First-principles data

- GaAl3N4 (space group Pm), Zn substituting for Al (site 3 of 3), 1 in 12: LDA (remark: doubtful: the moment doesn't fit the electron count, so bands are partly filled on this k-mesh) calculated largest gap near EF 3.256 eV, calculated E_LUMO − E_HOMO 0.000 eV [observed: Al0.75Ga0.25N (alloy, wurtzite, P63mc): band gap = 5.25 eV (film, 300 K, deep-UV photoluminescence)]
- L12 FeNi3 (space group Pm-3m): r²SCAN DOS within ~0.4 eV of EF 0.608 states/eV per atom, spin polarization near the Fermi level -57.77 %, largest atomic spin magnetic moment 3.192 μ_B [observed: ordered moment = 2.97 μB (Cu3Au type, for Fe, ordered, neutron diffraction)]